Computed values

- monoclinic GaAl5As5P in #6: LDA mean electron effective mass 0.32 m_e
- trigonal intermetallic AgCuAl in #156: LDA density of states within about 0.4 eV of the Fermi level 0.313 states/eV per atom
- tetragonal BaZn2P2 (barium zinc phosphide) in #139, (101)-oriented surface, 7.6 Å slab: PBEsol ionization energy 4.61 eV; vs experiment: BaZn2P2 (I4/mmm): ionisation energy = 4.9 eV (powder, photoelectron yield spectroscopy)
- trigonal Ga2AlAs2Sb in #156: PBE lattice constant a 4.173 Å, lattice constant c 10.24 Å
- rhombohedral Nb4C3 (niobium carbide) in #160, (11-20)-oriented surface, 6.2 Å slab: PBEsol work function 3.79 eV
- β-tin-type InSb in I-4m2, (100) surface, 14.5 Å film: LDA density of states within about 0.2 eV of the Fermi level 0.467 states/eV per atom
- gallium monotelluride, Sb_Te center in a sheet, 1 of 18 replaced: r2SCAN largest spin moment on one atom 0.148 μB
- orthorhombic intermetallic K2AgBi in #63: LDA hole mass (harmonic mean over directions) 1.395 m_e